DFT results

1. D03 LaMg3: LDA mean atomic volume 24.6 Å3/atom; vs experiment: volume = 26.16 Å³/atom (diffraction)
2. antifluorite magnesium silicide: PBEsol mean atomic volume 21.1 Å3/atom; vs experiment: volume = 21.34 Å³/atom (diffraction)
3. L12 LuPt3 (Pm-3m, #221): PET-OMat-S (machine-learned potential) mean atomic volume 16.9 Å3/atom; vs experiment: volume = 16.33 Å³/atom (diffraction)
4. cubic potassium bismuthide: PBEsol mean atomic volume 39.0 Å3/atom; vs experiment: K3Bi (P63/mmc): volume = 45.17 Å³/atom (diffraction)
5. tetragonal Sn2Co (I4/mcm, #140): PBE mean atomic volume 18.6 Å3/atom; vs experiment: volume = 18.42 Å³/atom (diffraction)
6. zinc-blende GaAs (F-43m), -1.5% biaxial strain in the (001) plane: GFN1-xTB (tight binding) mean atomic volume 23.7 Å3/atom; vs experiment: unstrained GaAs (F-43m): volume = 22.59 Å³/atom (diffraction)
7. tetragonal AgZn2 (I4/mcm, #140): PBEsol mean atomic volume 16.5 Å3/atom
8. orthorhombic CaGe (Cmcm, #63): PBEsol mean atomic volume 24.0 Å3/atom
9. rock-salt calcium telluride (Fm-3m, #225), at 1 gigapascals: rev-vdW-DF2 mean atomic volume 31.1 Å3/atom; vs experiment: CaTe (Fm-3m) at ambient pressure: volume = 31.93 Å³/atom (diffraction)
10. alpha-gallium nitride, at 9 gigapascals: GFN1-xTB (tight binding) mean atomic volume 12.0 Å3/atom; vs experiment: GaN (P63mc) at ambient pressure: volume = 11.52 Å³/atom (diffraction)
11. zinc-blende gallium phosphide: r²SCAN+D4 mean atomic volume 20.0 Å3/atom; vs experiment: volume = 20.24 Å³/atom (diffraction)
12. rock-salt SrSe (Fm-3m), at 4 GPa: PBEsol mean atomic volume 27.7 Å3/atom; vs experiment: SrSe (Fm-3m) at ambient pressure: volume = 30.23 Å³/atom (diffraction)
13. D022 TaNi3 (I4/mmm): PBE mean atomic volume 12.4 Å3/atom; vs experiment: volume = 12.26 Å³/atom (diffraction)
14. gamma-molybdenum monocarbide (P-6m2, #187), at 10 gigapascals: PBEsol mean atomic volume 9.9 Å3/atom
15. chalcopyrite lithium gallium telluride (I-42d, #122): PET-OMAD-S (machine-learned potential) mean atomic volume 29.3 Å3/atom
16. tetragonal Li2HI (P4/mmm, #123): PBEsol mean atomic volume 20.0 Å3/atom
17. trigonal SrAl2Si2 (P-3m1, #164): vdW-DF-C09 mean atomic volume 22.4 Å3/atom
18. TiRu2Ta (P4/mmm): PET-OMat-S (machine-learned potential) mean atomic volume 15.3 Å3/atom
19. Ga3P2As (P3m1): r2SCAN mean atomic volume 21.3 Å3/atom
20. tetragonal ordered Sn0.25Si0.75 (P-4m2, #115), biaxially strained by -0.75% in the (001) plane: PBE mean atomic volume 23.7 Å3/atom
21. Rb (I4/mmm): PBEsol mean atomic volume 86.6 Å3/atom; vs experiment: Rb (Im-3m): volume = 88.14 Å³/atom (77 K, diffraction)
22. trigonal GaBNP (P3m1, #156), biaxially strained by +1.5% in the (0001) plane: PBEsol mean atomic volume 12.0 Å3/atom
23. orthorhombic NbMoN2 (Pmm2, #25): PET-OMat-S (machine-learned potential) mean atomic volume 10.6 Å3/atom
24. trigonal In2AlN3 (P-3m1, #164): PBEsol mean atomic volume 11.1 Å3/atom